Calculated properties

* tetragonal Ba2MgS2BrCl [I4mm]: rev-vdW-DF2 (remark: doubtful: the cell isn't fully relaxed) volume 29.2 Å³ per atom
* cubic perovskite CsTaO3: hybrid DFT (HSE06) volume 13.8 Å³ per atom
* tetragonal NaTaF6 [P4_2/mcm]: evGW0@PBEsol theoretical band gap 11.35 eV
* MnCrAlB2 [C2/m]: DFT (r2SCAN) volume 9.1 Å³ per atom
* ZnO [F-43m], -2.4% uniaxial strain along [110]: mBEEF volume 12.1 Å³ per atom [measured: unstrained ZnO (P63mc): volume = 11.90 Å³/atom (293 K, diffraction)]
* monoclinic V2Fe [C2/c], in the unit cell of Mn2Fe: PET-OMat-S (machine-learned potential) (remark: without LO-TO splitting) highest zone-center phonon frequency 392 cm⁻¹
* Mg2CdTe3 [Cc]: DFT (r2SCAN) static dielectric constant 8.2
* orthorhombic NiCu3 [Pmmm]: DFT (PBEsol) (remark: without LO-TO splitting) highest zone-center phonon frequency 277 cm⁻¹
* LaMnSi [P4/nmm]: DFT (LDA) theoretical band gap 0.00 eV
* tetragonal ZrSnO4 [I-4m2], +2.4% biaxial strain in (001), no Poisson relaxation: DFT (r2SCAN) lowest optical phonon at the zone centre (negative if imaginary) 140.7 cm⁻¹
* rhombohedral LiCaRuGa3 [R3m], -1.5% (0001) biaxial strain: DFT (LDA) density of states within about 0.2 eV of the Fermi level 0.609 states/eV per atom
* orthorhombic In3AlAsSb3 [Amm2]: DFT (r2SCAN) formation energy -0.28 eV per atom